{"formula": "orthorhombic HgO", "case": "[100], [001] shear strain component = +1.12%", "xc": "r2SCAN-L", "calculated bandgap energy [eV]": 1.43, "expt.": "unstrained HgO (Pnma): band gap 1.9 eV (powder)"}
{"formula": "LaSeCl", "sg": "Pnma", "xc": "evGW0@r2SCAN", "calculated bandgap energy [eV]": 2.87}